| crystal | symmetry | case | method | remark | result | measured |
|---|---|---|---|---|---|---|
| titanium tantalum tungsten nitride Ti2TaW2N5 | P3m1, No. 156 | - | OFR2 | - | formation energy -1.12 eV atom⁻¹ | - |
| calcium pyroantimonate | C2/m, No. 12 | - | r2SCAN+D3(BJ) | - | cell volume per atom 16.0 Å^3/atom | Ca2Sb2O7 (Fd-3m): volume 12.27 Å³/atom (diffraction) |
| zirconium aluminum phosphide Zr6Al2P | P-62m, No. 189 | - | r2SCAN | - | lattice parameter along the a axis 7.588 Å; lattice constant c 3.694 Å; crystal density 5.700 g/cm³; mean distance to the closest neighbouring atom 2.818 Å | - |
| CsRbCdSnCl6 | R3, No. 146 | - | WC | - | calculated band gap 1.83 eV | - |
| calcium lanthanum nickel silicide CaLaNi2Si4 | Amm2, No. 38 | +3% biaxial strain in (100), no Poisson relaxation | PBEsol | - | DOS near EF (about ±0.2 eV) 0.435 states/eV per atom; energy difference ΔE with respect to the unstrained lattice 21.92 meV/atom; ⟨σ∥⟩ (tension positive) 6.438 GPa | - |
| Hg2Pb2SSeTe2 | Cmm2, No. 35 | - | r2SCAN | - | cell volume per atom 36.5 Å^3/atom | - |
| YCuTl5 intermetallic | P4/mmm, No. 123 | at the lattice parameters of YCuIn5 | HSE06 | without LO-TO splitting | highest-frequency Γ mode without LO–TO splitting 156 1/cm | - |
| InAl2PAs2 | Imm2, No. 44 | under 2 GPa | PET-MAD-S 1.6+D3(BJ) (machine-learned potential) | - | cell volume per atom 22.8 Å^3/atom | - |
| strontium fluoride | P-62m, No. 189 | - | r2SCAN | without LO-TO splitting | highest-frequency Γ mode without LO–TO splitting 392 1/cm | SrF2 (fluorite, Fm-3m): highest zone-centre phonon 383 cm⁻¹ (300 K) |
| magnesium cadmium zinc oxide Mg2CdZnO4 | Cm, No. 8 | - | LDA | doubtful: it includes the strain energy of another functional's geometry | formation energy -2.03 eV atom⁻¹ | - |
| Sn2TiS3Se3 | P3m1, No. 156 | - | r2SCAN+rVV10 | - | cell volume per atom 23.5 Å^3/atom | - |
| Hg3Zn3S4Se2 | P3m1, No. 156 | - | PET-MAD-S 1.6 (machine-learned potential) | - | cell volume per atom 23.8 Å^3/atom | - |
| magnesium cadmium mercury sulfide MgCd2HgS4 | Pm, No. 6 | +2.4% [001] uniaxial strain | r2SCAN | without LO-TO splitting | highest-frequency Γ mode without LO–TO splitting 332 1/cm | - |
| Ir2RhAg intermetallic | Pmm2, No. 25 | - | PET-OMat-S (machine-learned potential) | - | formation energy 0.23 eV atom⁻¹ | - |
| L12 titanium trialuminide | Pm-3m, No. 221 | -0.5% [110] uniaxial strain | HSE12s | - | DOS near EF (about ±0.2 eV) 0.494 states/eV per atom; ⟨vF⟩ 5.849 10⁵ m/s; energy difference ΔE with respect to the unstrained lattice 0.219 meV/atom; σ_uniaxial (tensile > 0) -0.950 GPa | - |
| BaYSe2F | P4/mmm | -2% biaxial strain in the (001) plane | PBEsol | - | cell volume per atom 25.4 Å^3/atom | - |
| Zr2SSe2Te | Cm, No. 8 | -1% [010] uniaxial strain | r2SCAN+D3(BJ) | - | min. optical phonon freq. at Γ (imag. as negative) 64.68 1/cm | - |
| ordered Ba0.75Ca0.25 | P4/mmm, No. 123 | - | r2SCAN | - | cell volume per atom 59.6 Å^3/atom | - |
| scandium zinc oxide Sc2ZnO4 | R3m, No. 160 | under 12 GPa | r2SCAN | - | relative change in volume ΔV/V0 -6.249 % | - |
| cesium platinum sulfide Cs2PtS2 | Immm, No. 71 | - | HSE12s+SOC | - | incompressibility 35 GPa | - |
| Hg4Zn2S3Se3 | P3m1, No. 156 | - | HISS | - | calculated smallest direct gap 0.816 eV | - |
| Sc2InN3 | P21/m | - | r2SCAN | - | cell volume per atom 11.9 Å^3/atom | - |
| SrYZn2Ga2 intermetallic | P-3m1, No. 164 | - | TM | doubtful: the cell isn't fully relaxed | DOS near EF (about ±0.2 eV) 0.393 states/eV per atom | - |
| Si5C | P3m1 | +1.6% biaxial strain in the (0001) plane | PBEsol | - | DOS near EF (about ±0.2 eV) 0.120 states/eV per atom; energy difference ΔE with respect to the unstrained lattice 4.684 meV/atom; ⟨σ∥⟩ (tension positive) 2.823 GPa | - |